DFT results

- SnNiZr10As4 [I422, #97]: PBE maximum site-projected spin moment 0.000 μ_B
- NiCo2Te4 [Fd-3m]: LDA bulk modulus B 106 GPa
- 4H-Cu: LDA cell volume per atom 11 Å3/atom [measured: Cu (Fm-3m): volume = 11.81 Å³/atom (diffraction)]
- SnTiPb2O6 [I4mm, #107]: PBEsol cell volume per atom 13 Å3/atom
- K2Si2O5 [I4_1/a, #88], biaxial ε∥ = +1%, (110) plane: PBEsol (remark: doubtful) hole effective mass (harmonic mean over directions) 5.450 m_e
- Cs2PNO6 [Pm, #6], biaxial ε∥ = +2%, (100) plane: LDA calculated minimum direct band gap 2.850 eV
- In2AsP [P-4m2, #115], -2% [001] uniaxial strain: PBE strain energy Es 1.531 meV per atom, uniaxial stress (tension positive) -0.887 GPa
- ZnZr3 [Pmm2, #25]: PBEsol calculated Eg 0.0 eV
- GeSi3C3Sn [Pm], -2.4% biaxial strain in the (010) plane: rSCAN N(E) within ~0.2 eV of EF 0.029 states/eV per atom
- TiVN2 [P-3m1, #164]: LDA (remark: without LO-TO splitting) maximum zone-center phonon frequency (no LO-TO splitting) 629 1/cm
- CoFeSi [P-3m1, #164]: PBE enthalpy of formation -0.4 eV atom⁻¹
- TiHfSr2O6 [Amm2, #38], +1.2% shear, axes [001] and [100]: PBE (remark: doubtful) electron effective mass 2.89 m_e
- L12 Pt3Ti [Pm-3m, #221], biaxial ε∥ = -2.4%, (001) plane: PBEsol N(E) within ~0.2 eV of EF 0.429 states/eV per atom, average Fermi velocity 2.804 10⁵ m/s, strain energy Es 22.96 meV per atom, mean in-plane stress σ∥ (positive = tensile) -10.71 GPa
- Ge2Au2Te5 [P-3m1], P-3m1 order with 0% unlike pairs: r2SCAN (remark: doubtful: it includes the strain energy of another functional's geometry) ΔE relative to the P-3m1 ordered structure (29% unlike pairs) -2.395 meV per atom
- 2H-GaAgO2: PBEsol minimum optical phonon frequency ω_min at the Γ point (imaginary modes negative) 39.64 1/cm, average high-frequency dielectric constant 6.237, n∞ (orientational average) 2.497
- Si7C6Ge [R3m, #160]: GFN1-xTB (tight binding) minimum optical phonon frequency ω_min at the Γ point (imaginary modes negative) 39.87 1/cm
- RuTiCa2O6 [P4/mmm, #123]: PBEsol magnetization M 0.0 μ_B/atom
- LiAg2 [P6/mmm]: PBE cell volume per atom 18 Å3/atom
- Ru2CaSrO6 [I-42m, #121], uniaxially strained by +3% along [110], zero transverse strain: PBEsol mean NN distance 2.077 Å, minimum distance from O to its nearest neighbors 1.963 Å, longest O bond length in the first coordination shell 2.024 Å
- 1T-PtTe2: r2SCAN+rVV10 N(E) within ~0.2 eV of EF 0.383 states/eV per atom
- PtSnS4, ultrathin sheet: HSE06@PBE calculated minimum direct band gap 2.561 eV
- SiGe3 [P-4m2, #115], biaxial ε∥ = -2%, (001) plane: HSE06 calculated Eg 0.8 eV
- Si2CGe [I-42d], +1.5% biaxial strain in the (100) plane: PBE calculated minimum direct band gap 0.470 eV
- CsCl-type ZnY: PET-OMAD-S (machine-learned potential) enthalpy of formation -0.4 eV atom⁻¹ [measured: formation enthalpy = -89.7 kJ/mol (give or take 0.023, extrapolated from higher temperatures, at 298 K, from the vapour pressure of zinc)]